{"compound": "wurtzite GaN", "space_group": "P63mc", "method": "GFN1-xTB (tight binding)", "remark": "without LO-TO splitting", "highest Γ-point phonon frequency [cm^-1]": 461, "experiment": "highest zone-centre phonon = 692 cm⁻¹ (300 K, inelastic x-ray scattering)"}
{"compound": "orthorhombic hafnium zirconium oxide (Hf3ZrO8)", "space_group": "Cmmm", "system": "P = 2.5 GPa", "method": "r2SCAN", "mean atomic volume [Å^3/atom]": 10.6}
{"compound": "ScTaO4", "space_group": "Cmmm", "method": "PBE", "directionally averaged hole effective mass (harmonic mean) [m0]": 2.113, "G_VRH [GPa]": 95.04, "Young's modulus E in the Hill approximation [GPa]": 244.5}
{"compound": "orthorhombic SnHgSeTe", "space_group": "Pmm2", "system": "uniaxial strain ε = -2% along [001]", "method": "PBEsol", "mean atomic volume [Å^3/atom]": 27.2}
{"compound": "trigonal scandium copper indium oxide (ScCu2InO4)", "space_group": "P-3m1", "system": "-1.5% isotropic strain within the (0001) plane", "method": "MACE-MPA-0 (machine-learned potential)", "mean atomic volume [Å^3/atom]": 13.4}
{"compound": "cubic WO3", "method": "LDA", "lowest zone-center optical phonon frequency (negative if imaginary) [cm^-1]": -263.3}
{"compound": "rhombohedral hafnium niobium tungsten carbide (HfNb3WC5)", "space_group": "R3m", "method": "PBE", "E_f [eV atom⁻¹]": -0.57}
{"compound": "tetragonal Ta-Ni-Al compound TaNiAl2", "space_group": "I-4m2", "system": "uniaxial strain ε = +1% along [110]", "method": "PET-MAD-S 1.6 (machine-learned potential)", "strain energy [meV/atom]": 1.448, "uniaxial tensile stress (negative in compression) [GPa]": 3.099}